compound  space group  case  experimental value  theory  remark  calculated band gap [eV]
LuAu₄In  Cmmm  -  -  DFT-HSE06  -  0.00
GaAlBP₃  P3m1  at 8 GPa  -  DFT-HSE06  -  1.42
zinc-blende GaSb  -  +3% biaxial strain in the (110) plane  unstrained GaSb (zinc blende, F-43m): band gap = 0.81 eV (0 K, temperature-dependent photoluminescence)  DFT-HSE06  doubtful: the result may have an error that comes from the set-up or the analysis  0.26
HfTiSe2Te2  P3m1  -  -  PBEsol+DMFT  -  0.00
InNbO₄  P2/c  -  -  DFT (LDA)  -  3.32
Ba₂AlNbO₆  Fm-3m  -  -  MVS  -  3.55
Ba₃SrHf₂Se₆S₂  C2  -  -  DFT (LDA)  -  2.40
LaY₂LuO₆  P3m1  -0.5% biaxial strain in the (0001) plane  -  DFT-HSE06  -  5.54
Li5TlO4  P2/m  -  -  DD-r²SCANH  -  4.35
ZnAlAsTe  R3m  -  -  LC-ωPBE  -  6.45
B2 TiRu  -  +2.25% shear strain between [001] and [110]  unstrained TiRu (B2, Pm-3m): band gap = 0 eV (a metal, no gap)  DFT-r2SCAN  -  0.00
Be₂Sn₂P₃As  C2  +2.4% biaxial strain in the (001) plane  -  HLE17  -  1.28
Zr₂S₂SeTe  P3m1  on the lattice of Pt2S2SeTe  -  DFT-HSE06  -  0.00
zinc-blende GaAs  F-43m  -  band gap = 1.43 eV (bulk)  TASK  -  1.52
CaIrRh  Imma  -  -  optB88-vdW  -  0.00
YHfPdCu  F-43m  -  -  HISS  -  0.00
RaS₂  C2/c  +1.6% biaxial strain in the (001) plane, other dimensions held  -  HISS  -  3.46
La₄Lu₂O₉  P3m1  -  -  DFT-HSE06  -  5.31
ilmenite-type SnTiO₃  -  -  band gap = 1.82 eV (powder, diffuse reflectance)  DFT-HSE06  -  2.32
3R-MoSSe  R3m  -0.75% biaxial strain in the (0001) plane  MoSSe (P3m1): band gap = 1.96 eV (film, 1 layer, 13 K, scanning tunnelling spectroscopy)  HSE06+D3(BJ)  -  1.38
AgAuS  P21/m  -2% biaxial strain in the (100) plane  -  r²SCAN+rVV10  -  0.37
HgZnO₂  C222  -  -  HISS  -  0.99
In₂GaF₅  I4mm  -  -  DD-RSH-CAM  -  4.52
reidite (ZrSiO₄)  I4₁/a  -  ZrSiO4 (amorphous): band gap = 6.0 eV  DFT (LDA)  -  4.06